| crystal | symmetry | system | measured | method | remark | result |
|---|---|---|---|---|---|---|
| orthorhombic WB | - | +1.6% uniaxial deformation along [010], cell otherwise fixed | - | DFT-r2SCAN | - | mean NN distance 2.098 Å; shortest bond length from W to its first coordination sphere 2.327 Å; longest W–neighbour distance in the first coordination sphere 2.530 Å |
| Ni1 Pd1 Pt5 Si2 | I4̄m2 | - | - | DFT-r2SCAN | - | electronic density of states near the Fermi level (within about 0.2 eV) 0.630 states/eV per atom |
| Mg3Nb6O11 | P-3m1 | +1.5% biaxial strain in the (10-10) plane, other dimensions held | - | GW (G0W0 from r2SCAN) | - | calculated E_g (direct) 1.645 eV |
| Ga5 Ru1 U1 | P4/mmm | - | - | DFT-HSE06 | not the ground state; doubtful: the run may have ended in a false, metastable or unconverged electronic or spin state | electronic density of states near the Fermi level (within about 0.2 eV) 0.366 states/eV per atom; spin polarisation near the Fermi level 5.76 %; largest local spin magnetic moment μ_spin 2.020 μB |
| CoNb2O6 | P42/mnm | - | - | r2SCAN+rVV10 | - | heat of formation -2.57 eV per atom |
| N2 Te1 Zr2 | P3̄m1 | under uniaxial strain of -0.75% in the [112̄0] direction | - | DFT-r2SCAN | - | electronic density of states near the Fermi level (within about 0.2 eV) 0.110 states/eV per atom; energy difference ΔE with respect to the unstrained lattice 0.562 meV atom⁻¹; longitudinal stress in uniaxial tension (+) or compression (−) -1.340 GPa |
| Sr2CuO3 | Immm | +3% biaxial strain in the (100) plane | - | BLYP | - | electronic density of states near the Fermi level (within about 0.2 eV) 0.125 states/eV per atom |
| C3H3BrN2O3 | P21/m | -0.5% biaxial strain in the (001) plane | - | HISS | - | electron effective mass m* 3.66 m0 |
| Br6 Mn1 Ru1 | C2/m | -2.4% biaxial strain parallel to (010) | - | rev-vdW-DF2 | - | electronic density of states near the Fermi level (within about 0.2 eV) 0.767 states/eV per atom; spin polarisation near the Fermi level -13.68 %; largest local spin magnetic moment μ_spin 3.821 μB; energy difference ΔE with respect to the unstrained lattice 6.526 meV atom⁻¹; average in-plane stress (tensile positive) -1.703 GPa |
| Bi4 Mg5 Sr1 | P3̄m1 | - | - | DFT-r2SCAN | - | direction-averaged hole mass m_h (harmonic mean) 0.115 m0 |
| CN6O | Pnma | +2.25% biaxial strain in the (001) plane | - | DFT (LDA) | - | calculated E_g (direct) 3.504 eV |
| Ir6 Mn1 Ta1 | P4/mmm | all spins aligned parallel | - | DFT (LDA) | - | magnetic moment per atom 0.33 μB/atom |
| Cl1 O3 Rb1 U1 | P2₁/m | - | a = 7.36, b = 4.113, c = 8.556 Å (single crystal, 296 K, single-crystal X-ray diffraction, on the paper's own axes) | DFT-r2SCAN | - | unit-cell edge length a 7.402 Å; unit-cell parameter b 4.121 Å; c-axis length 8.635 Å; density ρ 5.303 g/cm^3; mean NN distance 2.247 Å; β angle of the conventional unit cell 104.6 deg |
| CdRhSi2 | P4/nmm | - | - | v2-sregTM | - | calculated VBM–CBM gap 0.00 eV |
| W3Se4Te2 | P3m1 | at 3 GPa | - | rev-vdW-DF2 | - | volume per atom 21.5 Å³/atom |
| Ba4AsS3 | Pm-3m | +2.4% biaxial strain in the (111) plane | - | DFT-r2SCAN | - | unit-cell edge length a 6.540 Å; density ρ 4.282 g/cm^3; mean NN distance 3.270 Å; shortest bond length from Ba to its first coordination sphere 3.270 Å; longest Ba–neighbour distance in the first coordination sphere 3.270 Å; relative change in the (111) interplanar spacing -2.338 % |
| Al4 O8 Si1 | C2/m | - | - | DFT-r2SCAN | - | direction-averaged hole mass m_h (harmonic mean) 5.912 m0 |
| Ga2 Mg1 O4 | Pnma | - | - | DFT-r2SCAN | - | volume per atom 9.5 Å³/atom |
| C2H7ClN4O5 | P21/c | - | - | HSE06+D3(BJ) | - | lowest zone-centre optic mode frequency (negative when imaginary) 48.61 cm^-1 |
| Mn1 Pt7 | I4/mmm | under uniaxial strain of +1.5% in the [110] direction | - | DFT-PBEsol | - | unit-cell edge length a 3.914 Å; c-axis length 15.48 Å; density ρ 19.89 g/cm^3; mean NN distance 2.721 Å; shortest bond length from Mn to its first coordination sphere 2.713 Å; longest Mn–neighbour distance in the first coordination sphere 2.792 Å |
| Pt2 Pu2 Sn1 | P4/mbm | - | - | DFT-r2SCAN | - | magnetic moment per atom 2.04 μB/atom |
| Ca6 P5 Sb1 | P31m | - | - | GAM | - | direction-averaged hole mass m_h (harmonic mean) 0.519 m0 |
| RhNiCu2Al4 | Imm2 | - | - | optPBE-vdW | doubtful: it includes the strain energy of another functional's geometry | ΔE vs. Amm2 order 5.772 meV atom⁻¹ |
| Se2S | P21 | - | - | MN15-L | doubtful | electron effective mass m* 0.57 m0 |